| formula | symmetry | method | result | experiment |
|---|---|---|---|---|
| hexagonal Mn$_{3}$Hf$_{3}$Ge$_{2}$Si | P$\bar{6}$2m | DFT (r2SCAN) | Curie point 623 K; T$_{MF}$ 854 K; Θ$_{CW}$ 854 K; magnon band width 316 meV; spin-wave exchange stiffness D 662 meV Å²; exchange stiffness coefficient 15 pJ/m | - |
| tetragonal FeMnCuO$_{4}$ | P4$_{1}$22 | DFT (r2SCAN) | Curie point 119 K; T$_{MF}$ 205 K; Θ$_{CW}$ -154 K; magnon band width 64 meV; spin-wave exchange stiffness D 75 meV Å²; exchange stiffness coefficient 0.82 pJ/m | - |
| trigonal MoVTaO$_{6}$ | P$\bar{3}$1c | DFT (r2SCAN) | Curie point 324 K; spin-wave exchange stiffness D 210 meV Å²; exchange stiffness coefficient 3.4 pJ/m | - |
| tetragonal ordered GdOI$_{0.5}$Br$_{0.5}$ | P4mm | r²SCAN+rVV10 | Curie point 2.1 K | - |
| 6H-CrBaO$_{3}$ | - | DFT (r2SCAN) | Curie point 147 K; T$_{MF}$ 295 K; Θ$_{CW}$ -305 K; magnon band width 173 meV | Curie temperature = 192 K |
| NiIr4 | I4/m | DFT (r2SCAN) | Curie point 205 K; T$_{MF}$ 225 K; Θ$_{CW}$ 225 K; magnon band width 141 meV | - |
| cubic InFe$_{3}$Sr$_{4}$O$_{12}$ | Im$\bar{3}$m | DFT (r2SCAN) | Curie point 435 K; T$_{MF}$ 739 K; Θ$_{CW}$ 739 K | - |
| pyrochlore Ir$_{2}$Lu$_{2}$O$_{7}$ | - | DFT (r2SCAN) | Curie point 86 K; magnon band width 208 meV | - |
| BiCrO4 | Fddd | DFT (r2SCAN) | Curie point 170 K; T$_{MF}$ 220 K; Θ$_{CW}$ 220 K; magnon band width 174 meV; spin-wave exchange stiffness D 476 meV Å²; exchange stiffness coefficient 2.2 pJ/m | - |
| orthorhombic Pt$_{5}$Rh | Cmmm | DFT (r2SCAN) | Curie point 430 K | - |
| cubic TiRhSr$_{2}$O$_{6}$ | Fm$\bar{3}$m | DFT (r2SCAN) | Curie point 209 K; T$_{MF}$ 309 K; Θ$_{CW}$ 309 K; magnon band width 225 meV | - |
| tetragonal CoFeSrSi$_{2}$ | I$\bar{4}$m2 | DFT (r2SCAN) | Curie point 171 K; magnon band width 432 meV | - |